monoclinic NbSr2TlO6 (space group P2_1/c) by r²SCAN => electron DOS mass 0.48 m_0, electron effective mass in the lightest direction 0.40 m_0, electron effective mass in the heaviest direction 0.53 m_0, energy separation to the next conduction band at the CBM 0.91 eV, density of states effective mass of holes m_dh 4.57 m_0, smallest principal effective mass of holes 1.70 m_0
cubic OsAg13O6 (space group Fm-3c) by r²SCAN => net magnetization 0.0 μB per atom
orthorhombic Nb2NaRbO6 (space group Amm2), no spin by r²SCAN => average volume per atom 13 Å³ per atom
orthorhombic ZnYCsTe3 (space group Cmcm) by r²SCAN => density 5.02 g cm⁻³, decomposition energy (negative if stable) -22 meV per atom, energy of cohesion 3.50 eV atom⁻¹ [expt.: density = 5.229 g/cm³ (orthorhombic, 153 K, X-ray density)]
LiAuSn (space group P63/mmc) by GGA-PBEsol => logarithmic average phonon frequency ω_log 6.2 meV, clean-limit London penetration depth 39 nm, superconducting coherence length in the clean limit 842 nm, superconducting gap variation over the Fermi surface 75 %, product λ⟨ω²⟩ of EPC constant and mean square phonon frequency 82 meV²
tetragonal AlZnIr2 (space group P4/mmm) by PBEsol, harmonic => upper edge of the PBEsol phonon spectrum 391 cm^-1, most negative phonon frequency (PBEsol, 0 if no imaginary modes) 0 cm^-1, PBEsol frequency of the lowest zone-center optical mode (imaginary given as negative) 111 cm^-1, normalized first moment of the Zn partial phonon DOS (PBEsol) 202 cm^-1, Zn RMS thermal displacement per Cartesian direction at 298 K from PBEsol 0.066 angstrom, Zn RMS thermal displacement per Cartesian direction at 0 K from PBEsol 0.0376 angstrom
rhombohedral zinc carbodiimide (space group R-3m) by HSE => theoretical minimum direct energy gap 4.77 eV
tetragonal Zn2GeS4 (space group I-4) by HSE => heat of formation -0.7 eV atom⁻¹
orthorhombic Fe2SeS2 (space group Imm2) by r2SCAN+rVV10 => heat of formation -0.4 eV atom⁻¹
monoclinic IrSbAs (space group P2_1/c) by HSE => theoretical band gap 0.6 eV [expt.: IrSbAs (phase not stated): band gap = 0.4 eV (ceramic, approximate thermal gap, sintered sample, data up to 800 K, resistivity versus temperature)]
orthorhombic Sr(OH)2·H2O (space group Pmc2_1) by r²SCAN => heat of formation -1.6 eV atom⁻¹ [expt.: formation enthalpy = -302.3 kcal/mol for Sr(OH)2(H2O) (298 K)]
orthorhombic Al2Ba3N4 (space group Pnna) by r²SCAN => net magnetization 0.0 μB per atom
orthorhombic IrAlO4 (space group Cmmm) by r²SCAN => average volume per atom 10 Å³ per atom
cubic Co2NpU (space group P2_13) by r2SCAN, from the Fermi surface => ⟨ω_p⟩ 1.80 eV
ZrPtAl (space group P-62m) by PBEsol with the coupling to phonons => Sommerfeld coefficient 7.16 mJ/(mol K²)
monoclinic CuLiO2 (space group C2/m), temperature: 300 by GGA-PBEsol => lattice thermal conductivity along the most conductive direction at 300 K from the Boltzmann transport equation with PBEsol 30.01 W/m·K, lattice thermal conductivity along the least conductive direction at 300 K (BTE, PBEsol) 4.98 W/m·K, lattice thermal conductivity anisotropy κ_max/κ_min at 300 K (PBEsol, BTE) 6.02, directionally averaged isotopically pure lattice thermal conductivity κ_lat at 300 K from the Boltzmann transport equation with the PBEsol functional 14.06 W/m·K, average fractional linewidth Γ/ω at T = 300 K from the phonon BTE with PBEsol force constants 3.9 %, MFP above which phonons contribute half of κ_L at 300 K from the Boltzmann transport equation with PBEsol 14.4 nm
orthorhombic BiZn4Na4P3 (space group Amm2) by r2SCAN+rVV10 => theoretical minimum direct energy gap 0.10 eV
orthorhombic Zn2Hg (space group Cmmm) by r²SCAN => heat of formation 0.1 eV atom⁻¹
CaAl2Te4 (space group P4/nbm) by r2SCAN+rVV10, with polar phonons by Feynman's polaron => effective mass of the large electron polaron 0.315 m_0, hole large-polaron effective mass 0.624 m_0
orthorhombic BeN3Cl (space group Pmma) by r2SCAN, of the electrons alone, at long wavelengths => birefringence δ 0.236, refr. index 1.727
antifluorite dipotassium monoxide by r2SCAN+rVV10 => average volume per atom 21 Å³ per atom [expt.: volume = 22.22 Å³/atom (diffraction)]
KGeAs (space group P63mc) by r2SCAN+rVV10 => average volume per atom 27 Å³ per atom
cubic Zn2AuNa (space group Fm-3m) by r²SCAN => average volume per atom 16 Å³ per atom
orthorhombic Pd2Ca2Si (space group Fdd2) by r²SCAN => net magnetization 0.0 μB per atom
cubic thallium indium telluride (space group Fd-3m) by r²SCAN => net magnetization 0.0 μB per atom
Sn(TeO3)2 (space group P21) by r²SCAN => net magnetization 0.0 μB per atom
tetragonal MnLiAs (space group P4/nmm) by r2SCAN+rVV10 => site magnetic moment (max.) 4.01 μ_B, μ_0M_s 0.00 T, min(E_non-FM) − E_FM -435 meV per magnetic atom [expt.: ordered moment = 3.72 μB (for Mn, at 1.6 K, by neutron diffraction, on a powder)]
trigonal Li16Na2Sb (space group P-3m1) by r²SCAN => heat of formation -0.1 eV atom⁻¹
monoclinic VCaO2F3 (space group Cc) by HSE => theoretical minimum direct energy gap 5.02 eV
orthorhombic Zn3AgSr2 (space group Imm2) by r²SCAN => density 5.19 g cm⁻³, decomposition energy (negative if stable) 12 meV per atom, energy of cohesion 2.07 eV atom⁻¹, density of states at the Fermi energy 0.70 per eV per atom
tetragonal scheelite bismuth vanadium tetraoxide by r2SCAN+rVV10 => density 7.13 g cm⁻³, decomposition energy (negative if stable) -76 meV per atom, energy of cohesion 5.32 eV atom⁻¹ [expt.: BiVO4 (pucherite, Pbcn): density = 6.57 g/cm³]
cubic TlPd4Mg3 (space group Im-3m) by r²SCAN => solar-weighted absorptance of a planar surface 25 %, quasi-static Q_LSPR (−ε_1/ε_2) at 633 nm 1.51, reflectivity at 633 nm 71 %, visible light transmission (VLT) at 10 nm film thickness 50 %